GGA-PBEsol predicts that Cs₂CuAsCl₆ in Fm-3m has a mean atomic volume of 25.7 Å³ per atom. PBE+U gives Eu₂RhIn₆Pb₂ in P4/mmm a mean atomic volume of 26.7 Å³ per atom. GGA-PBEsol gives alpha-magnesium antimonide a mean atomic volume of 25.8 Å³ per atom. In the lab, it shows a volume of 26.18 Å³/atom (diffraction). optB88-vdW predicts that Ta₂TiMoS₈ in Pmm2 (+0.5% equibiaxial strain in (010)) has a mean atomic volume of 19.4 Å³ per atom. MACE-MPA-0 (machine-learned potential) gives tetratantalum hafnium pentacarbide in Immm ([001] axis strained uniaxially by -1%) a mean atomic volume of 11.3 Å³ per atom. PET-MAD-S 1.6 (machine-learned potential) gives δ′-dititanium nitride (-1% equibiaxial strain in (100)) a mean atomic volume of 12.4 Å³ per atom. In the lab, unstrained Ti2N (I41/amd) shows a volume of 12.58 Å³/atom (diffraction). PBE+U gives Ca₃RhFeO₆ in R-3c a mean atomic volume of 12.2 Å³ per atom. When it is measured, the volume is 11.94 Å³/atom (diffraction). Stillinger-Weber (force field) gives Cd₃HgZn₂Se₆ in P3m1 (+1.5% equibiaxial strain in (0001)) a mean atomic volume of 26.4 Å³ per atom. GGA-PBE predicts that NaSbF6 in Fm-3m has a mean atomic volume of 19.2 Å³ per atom. When NaSbF6 (Fm-3m) is measured, the volume is 17.13 Å³/atom (diffraction). GGA-PBEsol predicts that Li3AlH6 in R-3 has a mean atomic volume of 8.5 Å³ per atom. As measured, it has a volume of 8.94 Å³/atom (diffraction). PET-MAD-S 1.6 (machine-learned potential) predicts that zirconium titanate in Pmmm ([001] axis strained uniaxially by +2%) has a mean atomic volume of 11.9 Å³ per atom. r2SCAN meta-GGA predicts that GaAl₃N₄ in P-43m has a mean atomic volume of 10.7 Å³ per atom. MACE-MPA-0 (machine-learned potential) gives LaGdCuO₄ in I4mm (-1.5% equibiaxial strain in (001)) a mean atomic volume of 13.5 Å³ per atom. GGA-PBE gives InGaAlP₃ in Cm (71% unlike-species pairs, Cm ordering) a mean atomic volume of 22.5 Å³ per atom. GGA-PBE gives Pb₃Al in P-6m2 a mean atomic volume of 28.8 Å³ per atom. MACE-MPA-0 (machine-learned potential) predicts that Pd2HgMgO4 in C2/m has a mean atomic volume of 14.0 Å³ per atom. LAK gives cubic potassium niobate (+2% equibiaxial strain in (001)) a mean atomic volume of 13.4 Å³ per atom. Measurements on unstrained KNbO3 (P4mm) find a volume of 12.98 Å³/atom (diffraction). PW91 predicts that ε-cobalt monosilicide has a mean atomic volume of 11.0 Å³ per atom. MACE-MPA-0 (machine-learned potential) predicts that FeLa₂BiO₆ in R-3 ([1-100] axis strained uniaxially by +1.6%) has a mean atomic volume of 14.9 Å³ per atom. PET-OMat-S (machine-learned potential) gives L12 NbCo3 in Pm-3m a mean atomic volume of 12.1 Å³ per atom. DFT-LDA gives wurtzite aluminum nitride in P6₃mc a mean atomic volume of 10.3 Å³ per atom. When it is measured, the volume is 10.43 Å³/atom (diffraction). PET-OMAD-S (machine-learned potential) gives In₆AlN₃Sb₄ in Cm (under an applied pressure of 0.5 GPa) a mean atomic volume of 24.3 Å³ per atom. GGA-PBEsol gives Ga2AlAs2Sb in P3m1 a mean atomic volume of 24.7 Å³ per atom. vdW-DF-cx gives PdCo in R-3m (remark: not the ground state) a mean atomic volume of 12.9 Å³ per atom. SevenNet-l3i5 (machine-learned potential) gives RhCo₂Al₃ in P-3m1 a mean atomic volume of 12.3 Å³ per atom. PET-OMAD-S (machine-learned potential) gives RuSi₂ in Fm-3m a mean atomic volume of 14.8 Å³ per atom. PBE+D3(BJ) gives Ge₄S₅Se₃ in P1 (under an applied pressure of 4 GPa) a mean atomic volume of 18.7 Å³ per atom. PET-MAD-S 1.6 (machine-learned potential) gives dimolybdenum nitride in P6₃/mmc a mean atomic volume of 11.9 Å³ per atom. Experiment gives Mo2N (I41/amd) a volume of 11.76 Å³/atom (diffraction). GFN1-xTB (tight binding) gives PbSi3C2Ge2 in P3m1 a mean atomic volume of 17.3 Å³ per atom. r2SCAN meta-GGA gives Li₈S₃O in Pm-3m a mean atomic volume of 13.4 Å³ per atom. DFT-LDA predicts that rock-salt InN in Fm-3m (+1.5% uniaxial strain along [001]) has a mean atomic volume of 12.2 Å³ per atom. Experiment gives unstrained InN (P63mc) a volume of 15.39 Å³/atom (diffraction). PET-OMat-S (machine-learned potential) gives Ba₂In₂MnO₆ in I4/mmm a mean atomic volume of 16.3 Å³ per atom.